formula, symmetry, system, method, remark, result, experiment
hexagonal GaS, -, -, Boltzmann equation in r2SCAN+rVV10, -, "proportion of κ_L due to wave-like phonon tunnelling at room temperature (Boltzmann equation, r2SCAN) 0.00 %; ratio of κ_L in the most conductive direction to that in the least conductive at room temperature (Boltzmann transport, r²SCAN) 13.44; lowest directional κ_L at room temperature (r2SCAN, phonon BTE) 3.04 W/(m·K); mean relative phonon linewidth at room temperature (BTE, r2SCAN) 0.50 %; directionally averaged lattice thermal conductivity κ_L at room temperature from the r2SCAN phonon BTE 28.22 W/(m·K)", "thermal conductivity 10 W/(m K) (single crystal, in the basal plane, 295 K, steady-state heat flow)"
AuBr2, No. 12, -, r2SCAN+rVV10, -, G-modulus 6 GPa; elastic modulus (E) 16 GPa, -
CuIn5S8, F-43m, -, HSE06, -, net spin moment 0.00 μB/atom, -
Al2GeTe, No. 122, -, r2SCAN+rVV10, -, BTE-calculated LTC along the a axis at room temperature using r2SCAN 23.39 W/(m·K); r2SCAN lattice thermal conductivity κ_L in the b direction at room temperature from the phonon Boltzmann equation 23.39 W/(m·K); κ_L along c at room temperature (r2SCAN-BTE) 21.66 W/(m·K); cutoff MFP giving half of the total lattice thermal conductivity at room temperature by the BTE with the r2SCAN meta-GGA 358.3 nm; direction-averaged phonon thermal conductivity of the isotopically pure crystal at room temperature from the Boltzmann transport equation with r2SCAN 24.06 W/(m·K); four-phonon scattering fraction for heat-carrying modes at room temperature from the Boltzmann transport equation with r2SCAN 9.7 %, -
Cu2VO7As, No. 8, -, Boltzmann equation in r2SCAN+U, -, mean fractional linewidth ⟨Γ/ω⟩ at room temperature from the r2SCAN+U phonon Boltzmann equation 17.61 %, -
olivine FeMnSiO4, -, -, r2SCAN+U, -, cell volume per atom 11.4 A^3/atom, -
Be2Si2AsP3, No. 5, -, r2SCANh, -, static ε_r 9.6, -
V2LiN3, No. 12, -, r2SCAN, -, formation energy -1.13 eV atom⁻¹, -
CuAl3As2Se2, P-4m2, -, HSE06, -, lattice thermal conductivity along the most conductive direction at room temperature from the Boltzmann transport equation with HSE06 11.51 W/(m·K), -
Sr3B2O6, No. 167, -, Boltzmann equation in r2SCAN, -, "proportion of κ_L due to wave-like phonon tunnelling at room temperature (Boltzmann equation, r2SCAN) 35.16 %; maximum-to-minimum directional phonon thermal conductivity ratio at room temperature from the r²SCAN functional 1.13; lattice thermal conductivity along the least conductive direction at room temperature (r2SCAN) 1.25 W/(m·K); mean phonon Γ/ω (r2SCAN, 300 K) 4.5 %; directionally averaged lattice thermal conductivity κ_L at room temperature from the r2SCAN phonon BTE 1.36 W/(m·K)", -
Ruddlesden–Popper V2Sr3O7, -, -, r2SCAN+U with independent particles and r2SCAN+U's gap, -, difference in optical absorption threshold between polarizations 0.13 eV; IPA optical dielectric constant 5.59; absorption coefficient at 589 nm 0.08 per μm; photovoltaic efficiency limit for an absorber thickness of 30 nm 0.6 %, -
double perovskite FeMn2SbO6, -, -, r2SCAN+U, -, formation energy -1.83 eV atom⁻¹, -
digenite (Cu9S5), -, -, r2SCAN+rVV10, -, formation energy -0.17 eV atom⁻¹, -
InScTe2, No. 166, -, r2SCAN, -, cell volume per atom 30.8 A^3/atom, -
ZnNa2SiTe4, No. 121, -, r2SCAN+rVV10, -, formation energy -0.61 eV atom⁻¹, -
SmBiTe3, R3m, -, r2SCAN+D4, -, cell volume per atom 35.7 A^3/atom, -
CsWP2O8, No. 12, -, r2SCAN, -, cell volume per atom 16.2 A^3/atom, -
Ta7B4C4, Immm, -, r2SCAN, -, net spin moment 0.00 μB/atom, -
Mg2CdTe3, Cc, -, HSE06, -, lattice thermal conductivity along the most conductive direction at room temperature from the Boltzmann transport equation with HSE06 5.79 W/(m·K), -
Ti2HfN, No. 65, -, r2SCAN, -, r2SCAN electron-phonon resistivity at room temperature in the lowest-resistivity direction 17.81 uOhm cm, -
Zr2Hf2C3, No. 15, -, r2SCAN, -, net spin moment 0.00 μB/atom, -
zinc-blende CaTe (210) surface, -, -, r2SCAN+rVV10, perhaps lowered by a distortion, surface formation energy 0.55 J/m^2, -
WVO4, No. 12, -, r2SCAN+U, -, theoretical direct band gap 1.56 eV; theoretical band-gap energy (incl. SOC) 1.54 eV, -
Sc5CuS8, No. 216, "bands: hse06, direction: fastest, kelvin: 300, field: 100, length: 50, mass: 1.11", "ensemble Monte Carlo (on r2SCAN's valleys corrected by HSE06, with an input set by hand)", with an input chosen by hand, electron peak velocity v_peak 0.544 10⁷ cm/s; field strength at which the electron drift velocity rises to 90% of its maximum 420 kV/cm; electron velocity roll-off from the peak field E_p to 2E_p 15 %; electron drift velocity v_d at E = 100 kV/cm 0.21 10⁷ cm/s; average carrier energy for electrons under a 100 kV/cm applied field 0.048 eV; electron ⟨v⟩ over the first 50 nm travelled at F = 100 kV/cm 0.20 10⁷ cm/s, -
CaZn2N2, P-3m1, -, ensemble Monte Carlo (on r2SCAN's valleys corrected by HSE06), -, electron velocity roll-off from the peak field E_p to 2E_p 36 %; electron peak velocity v_peak 2.68 10⁷ cm/s; field strength at which the electron drift velocity rises to 90% of its maximum 110 kV/cm; electron drift mobility in the field direction from Monte Carlo simulation 800 cm²/(V s); electron peak-velocity field 160 kV/cm; average carrier energy for electrons under a 300 kV/cm applied field 1.207 eV, -
MgAg2GeS4, No. 82, -, "derived from AMSET without the carriers' screening of phonons (r2SCAN's bands fitted to HSE06's, with spin-orbit coupling), and from the phonons' Boltzmann equation (r2SCAN)", -, peak n-type ZT at 900 K with the lattice thermal conductivity scaled from 300 K 0.945, -
PbS2, No. 164, -, r2SCAN's bands fitted to HSE06's (with spin-orbit coupling), -, E_g used (HSE06+SOC) 0.87 eV, -
GaHfGe (021) surface, No. 63, -, r2SCAN, -, surface formation energy 1.38 J/m^2, -
Ga2FeSe4, No. 111, -, HSE06, without scattering by spins, "aa component of the lattice thermal conductivity tensor at room temperature (phonon Boltzmann equation, DFT-HSE06) 12.29 W/(m·K); κ_ph,b (300 K, HSE06 BTE) 12.29 W/(m·K); component of the lattice thermal conductivity tensor along c at room temperature (DFT-HSE06, BTE) 8.60 W/(m·K); directionally averaged lattice thermal conductivity κ_L of the isotopically pure crystal at room temperature from the HSE06 phonon BTE 11.44 W/(m·K); lattice thermal conductivity along the most conductive direction at room temperature from the Boltzmann transport equation with HSE06 12.29 W/(m·K)", -
Sc2HfN3, C2/m, -, "Meep, on r2SCAN", -, wire-grid extinction ratio (ER) at λ = 365 nm 8.4 dB; 365 nm transmittance as a wire-grid polarizer 80 %, -
Zn5Co3, No. 65, -, r2SCAN, -, highest magnetic moment on any atom 1.66 Bohr magnetons; magnetization 0.53 T; magnitude of the spin polarization at the Fermi level 1 %; energy of the lowest non-ferromagnetic order relative to the ferromagnetic state 5 meV per magnetic atom, -
UCd2O5, No. 15, -, a fit to the RPA's screening (on r2SCAN's bands), -, range-separation parameter of the model dielectric function 1.39 Å⁻¹, -